First-principles data

- Sc4YN5 (#166), Si_N (site 2 of 3), 1 in 15: GGA-PBEsol unit-cell parameter a 3.265 Å, length of lattice vector c 39.81 Å, average nearest-neighbor distance at the 6-coordinate dopant site 2.493 Å, per-atom volume change ΔV/V_0 4.286 %
- hcp Cu, (0001)-oriented surface, 4.2 Å film: GGA-PBE (remark: doubtful: it includes the strain energy of another functional's geometry) surface formation energy 1.3 J m⁻²; vs lab value: Cu (Fm-3m): mean surface energy = 1.72 J/m² (polycrystal)
- In2AlGa3N6 (#157): SevenNet-0+D3(BJ) (machine-learned potential) bulk modulus 172 GPa
- TiEuO3 (#140): LDA total magnetic moment per atom 1.4 Bohr magnetons per atom; vs lab value: saturation moment per atom = 1.346 μB (perovskite, slightly tetragonal at low temperature, powder, SQUID magnetometry)
- CuSe2 (Pa-3), (001) surface, 9.1 Å film: GGA-PBE (remark: doubtful: it includes the strain energy of another functional's geometry) surface formation energy 0.1 J m⁻²
- NbTaO5 (#11), (010)-oriented surface, 7.7 Å film: r2SCAN+D3(BJ)-ATM surface formation energy 0.9 J m⁻²
- In3Se2S (#8): PBE+D3(BJ) average interlayer spacing 8.205 Å
- CuSc3S3TeSe (#174): MACE-MPA-0 (machine-learned potential) bulk modulus 37 GPa